Calculated properties

tetragonal VTaO4(100) surface in No. 119, thickness t = 3.9 Å by r²SCAN+rVV10 (remark: doubtful: it includes the strain energy of another functional's geometry) => surface energy per unit area 0.99 J/m²
tetragonal ordered LiMg0.5Hg0.5 in No. 123 by MACE-MPA-0 (machine-learned potential) => G_VRH 13.90 GPa, Young's modulus (Voigt–Reuss–Hill average) 36.06 GPa, Poisson's ratio (Hill) 0.297, polycrystalline longitudinal sound velocity 3.015 km/s, S-wave velocity of the polycrystalline material 1.620 km/s, θ_D from the mean sound velocity 202.8 K
WHfSTe3, v_S× defect in a sheet, 36-atom host supercell by PBEsol (remark: doubtful) => E_vac − E_F 4.94 eV
antifluorite Mg2Sn in Fm-3m, (110) surface, 11.9 Å film by WC (remark: doubtful) => DOS within ~0.2 eV of E_F 0.051 states/eV per atom
rhombohedral ordered In0.5Al1.5O3 in No. 146, Pb_In defect, on 1 of 4 sublattice sites by PBEsol => lattice constant a 4.993 Å, lattice parameter c 13.34 Å, average bond length at the dopant site (6 nearest neighbors) 2.312 Å, relative variation of the volume per atom 1.288 %
WMo2 in Cmmm, (010) surface, 19.8 Å film by LDA => surface energy per unit area 3.44 J/m²
rhombohedral WSiC2 in No. 160, B_C defect (4-fold site), on 1 of 14 sublattice sites by r²SCAN => DOS within ~0.4 eV of E_F 0.357 states/eV per atom
α-gallium by PBEsol => average volume per atom 19.4 Å³ per atom [experiment: volume = 19.47 Å³/atom (diffraction)]
tetragonal Co2NiSi6 in No. 139 by r²SCAN => DOS within ~0.2 eV of E_F 0.228 states/eV per atom
KF in Fm-3m, (001) surface, 16.3 Å film by HSE06@PBE => EA 0.68 eV
tetragonal ordered Sn0.75Si0.25 in No. 115 by BLYP => average volume per atom 34.6 Å³ per atom
rhombohedral Sb2STe2 in No. 160, Br_Te defect (6-fold site), on 1 of 14 sublattice sites by PBE+D3(BJ) (remark: doubtful) => substitutional energy -0.46 eV
h-TiAl2, v_Ti× defect, 36-atom supercell, Ti-rich conditions by PBE => defect formation energy 2.07 eV
monoclinic Cu2GeSe3 (copper germanium selenide) in No. 8, Sb_Ge defect, on 1 of 5 sublattice sites by PBE => lattice constant a 6.938 Å, b-axis length 11.89 Å, lattice parameter c 4.114 Å, average bond length at the dopant site (4 nearest neighbors) 2.730 Å, relative variation of the volume per atom 1.754 %
pyrite-type platinum diantimonide(001) surface, thickness t = 9.8 Å by r²SCAN (remark: doubtful: it includes the strain energy of another functional's geometry) => surface energy per unit area 0.80 J/m²
orthorhombic AgGaSeS in No. 24 by HSE06@PBE => calculated band gap E_g 1.76 eV [experiment: AgGaSeS (alloy, I-42d): band gap = 2.33 eV (nanostructure, UV-vis absorption edge extrapolation)]
tetragonal NbSi2C3 in No. 119, Ta_Nb defect, on 1 of 5 sublattice sites by SCAN => DOS within ~0.4 eV of E_F 0.364 states/eV per atom
Bi3Sb3Se3Te2S4, sheet by HSE06 (remark: doubtful) => E_vac − E_VBM 5.90 eV
monoclinic ZrSnS4 in No. 10 by PBE+D3(BJ) => lattice constant a 5.721 Å, b-axis length 3.642 Å, lattice parameter c 6.411 Å, density ρ 4.206 g/cm³, average nearest-neighbor distance 2.557 Å, β (conventional cell) 91.96 deg
Sc2InAlO6 in R3, neutral Sc vacancy (site 1 of 2), 40-atom cell by PBEsol => cell spin magnetic moment 3 μ_B, highest spin magnetic moment among all atomic sites 0.430 μ_B
FeGe2 in I4/mcm, (101) surface, 3.7 Å film by PBEsol (remark: not the ground state) => DOS within ~0.2 eV of E_F 0.695 states/eV per atom, spin polarization near the Fermi level -27.38 %, highest spin magnetic moment among all atomic sites 1.677 μ_B
GaAl3N4 in P3m1 by revPBE => calculated band gap E_g 3.54 eV [experiment: Al0.75Ga0.25N (alloy, wurtzite, P63mc): band gap = 5.25 eV (film, 300 K, deep-UV photoluminescence)]
SnSi in F-43m by PBE => incompressibility 55 GPa
trigonal Se (selenium) in No. 152, O_i× defect, 27-atom host supercell by HSE06@PBE => calculated largest spacing between adjacent energy levels near the Fermi level 1.094 eV, calculated E_LUMO − E_HOMO 1.094 eV [experiment: undoped Se (P3121): band gap = 1.81 eV]